Computed values

compound, space group, case, method, remark, result, experiment
InGaAl2O6, R-3, "Sn substituting for In, 1 in 4", hybrid DFT (HSE06), -, calculated max. energy gap near EF 4.305 eV; calculated highest occupied to lowest unoccupied eigenvalue gap 0.000 eV, -
tetragonal AsBe₂PSr, I4mm, "neutral beryllium monovacancy, 25-atom cell", DD-r2SCANH, -, calculated max. energy gap near EF 1.036 eV; calculated highest occupied to lowest unoccupied eigenvalue gap 0.000 eV, -
tetragonal SrHfO3, I4/mcm, "Lu substituting for Sr, 1 in 6", SCAN+rVV10, -, calculated max. energy gap near EF 4.786 eV; calculated highest occupied to lowest unoccupied eigenvalue gap 0.000 eV, "undoped SrHfO3 (cubic perovskite, Pm-3m): band gap 6.1 eV"
monoclinic ordered AlAs₀.₅Sb₀.₅, Pm, -, DFT (PBEsol), -, calculated max. energy gap near EF 0.577 eV; calculated highest occupied to lowest unoccupied eigenvalue gap 0.577 eV, -
monoclinic ordered Ga₀.₆₂₅Al₀.₃₇₅As₀.₅Sb₀.₅, Cm, -, r2SCAN0, -, calculated max. energy gap near EF 1.696 eV; calculated highest occupied to lowest unoccupied eigenvalue gap 1.696 eV, -
Ca14Mg4SN11, P1, -, DFT (PBEsol), -, calculated max. energy gap near EF 0.835 eV; calculated highest occupied to lowest unoccupied eigenvalue gap 0.000 eV, -
triclinic bismuth(III) selenide, P1̄, "neutral bismuth monovacancy (site 2 of 2), 30-atom cell", hybrid DFT (HSE06), "doubtful: the k-mesh, or the interpolation on it, may be too coarse", calculated max. energy gap near EF 1.415 eV, "undoped Bi2Se3 (tetradymite, R-3m): band gap 0.27 eV (298 K)"
CsHg2GaTe4, I222, -, DD-r2SCANH, -, calculated max. energy gap near EF 2.391 eV; calculated highest occupied to lowest unoccupied eigenvalue gap 2.391 eV, -
monoclinic indium gallium aluminum phosphide InGaAlP₃, Pm, -, WC, -, calculated max. energy gap near EF 1.358 eV; calculated highest occupied to lowest unoccupied eigenvalue gap 1.358 eV, -
K6Fe2O5, Cm, "neutral K vacancy (4-fold site), 26-atom cell", B1WC, -, calculated max. energy gap near EF 1.522 eV; calculated highest occupied to lowest unoccupied eigenvalue gap 1.522 eV; net spin magnetization integrated over the cell 1 Bohr magnetons; maximum site-projected spin moment 3.496 Bohr magnetons, -
monoclinic GeLu₂O₇Si, Cm, "neutral oxygen monovacancy (site 2 of 5), 33-atom cell", DFT (PBEsol), -, calculated max. energy gap near EF 2.756 eV; calculated highest occupied to lowest unoccupied eigenvalue gap 2.756 eV, -
monoclinic indium gallium aluminum antimonide InGa₃Al₂Sb₆, C2, "neutral gallium-on-aluminum antisite (site 2 of 2), 36-atom cell", GW (G₀W₀@HSE06), -, calculated max. energy gap near EF 1.154 eV; calculated highest occupied to lowest unoccupied eigenvalue gap 1.154 eV, -
S₄Sb₆Se₂Te₃, -, two-dimensional structure, hybrid DFT (HSE06), -, calculated max. energy gap near EF 1.027 eV; calculated highest occupied to lowest unoccupied eigenvalue gap 1.027 eV, -
monoclinic ordered CdS₀.₅Te₀.₅, Cm, -, DFT-LDA, -, calculated max. energy gap near EF 0.248 eV; calculated highest occupied to lowest unoccupied eigenvalue gap 0.248 eV, -
tetragonal ordered Mg₀.₅Zn₀.₅S, P4̄m2, under +1.5% of biaxial strain in the (001) plane, GW (G₀W₀@r2SCAN), -, calculated max. energy gap near EF 4.109 eV; calculated highest occupied to lowest unoccupied eigenvalue gap 4.109 eV, -
ordered In₀.₂₅Ga₀.₇₅Se₀.₈₇₅S₀.₁₂₅, -, "substitutional bromine on the selenium site (site 1 of 7) in a sheet, 1 in 14", DFT (r2SCAN), -, calculated max. energy gap near EF 2.076 eV; calculated highest occupied to lowest unoccupied eigenvalue gap 0.000 eV, -
BiNbO4, P-1, "Sr substituting for Bi (6-fold site), 12.5% Sr", r2SCAN+rVV10, -, calculated max. energy gap near EF 2.906 eV; calculated highest occupied to lowest unoccupied eigenvalue gap 0.000 eV, "undoped BiNbO4 (P-1): band gap 3.36 eV (powder, diffuse reflectance)"
CsCuCdSe2, Cmme, "I substituting for Se, 1 in 12", hybrid DFT (HSE06), -, calculated max. energy gap near EF 0.912 eV; calculated highest occupied to lowest unoccupied eigenvalue gap 0.383 eV; net spin magnetization integrated over the cell 1 Bohr magnetons; maximum site-projected spin moment 0.146 Bohr magnetons, -
Cs4SrSn3Se9, R3, -, vdW-DF3-opt1, -, calculated max. energy gap near EF 1.618 eV; calculated highest occupied to lowest unoccupied eigenvalue gap 1.618 eV, -
WMo2Se3Te3, -, "neutral Se-on-Te antisite (next to 2 Mo and 1 W) in a sheet, 27-atom cell", hybrid DFT (HSE06), -, calculated max. energy gap near EF 1.759 eV; calculated highest occupied to lowest unoccupied eigenvalue gap 1.759 eV, -
orthorhombic rubidium cadmium arsenide Rb₂Cd₅As₄, Cmcm, -, hybrid DFT (HSE06), -, calculated max. energy gap near EF 0.308 eV; calculated highest occupied to lowest unoccupied eigenvalue gap 0.308 eV, -
orthorhombic scandium sesquisulfide, Fddd, "substitutional titanium on the scandium site (site 1 of 2), 1 in 16", hybrid DFT (HSE06), doubtful, calculated max. energy gap near EF 1.382 eV, "undoped Sc2S3 (Fddd): band gap 2.53 eV (powder, diffuse reflection spectroscopy)"
monoclinic Bi₂O₆S, C2/c, "substitutional hydrogen on the oxygen site (site 1 of 3), 8.33% H", DFT (r2SCAN), -, calculated max. energy gap near EF 2.763 eV; calculated highest occupied to lowest unoccupied eigenvalue gap 0.000 eV, -
triclinic lithium tin iodide Li₂SnI₄, P1̄, -, DFT (PBEsol), -, calculated max. energy gap near EF 1.802 eV; calculated highest occupied to lowest unoccupied eigenvalue gap 1.802 eV, -